Crystal	Symmetry	Theory	Result	lab value
CdZnTe2	R3m	r2SCAN	optical dielectric constant 7.74	-
thallium monoselenide	Pm-3m	r2SCAN	cell volume per atom 26 Å³/atom	TlSe (I4/mcm): volume = 28.02 Å³/atom (diffraction)
Li3HS	Pm-3m	HSE06	calculated band-gap energy 5.3 eV	-
SrAg2Si2	I4/mmm	PBEsol	electron-phonon-coupling-weighted log-average phonon energy 18.6 meV; λ⟨ω²⟩ 142 meV²	-
K2Ge(IO3)6	P3	r2SCAN	cell volume per atom 17 Å³/atom	K2Ge(IO3)6 (R-3): volume = 15.11 Å³/atom (diffraction)
Zr4TiTe4	I4/m	r2SCAN+rVV10	cell volume per atom 24 Å³/atom	-
Ca2P2Se6	P21/c	r2SCAN+rVV10	calculated Kane energy E_P of the lowest direct interband transition 0.25 eV	-
ZnHfF6	C2/m	r2SCAN	calculated band-gap energy 6.9 eV	-
potassium lanthanum sulfide	R-3m	HSE06	calculated minimum direct band gap 3.81 eV	-
CaTaO3	Cmcm	r2SCAN+rVV10, for the best-conducting or the mean polarisation	photon energy at which the interband ε_2 reaches 1 for the best-conducting or the mean polarization 0.32 eV; ħω_p of the lowest plasmon (most conductive polarisation or polarisation average) 2.58 eV	-
CsHfIO6	Imma	r2SCAN	net magnetization 0.0 Bohr magnetons per atom	-
KCu3Te3	Pm-3n	r2SCAN	calculated band-gap energy 0.0 eV	-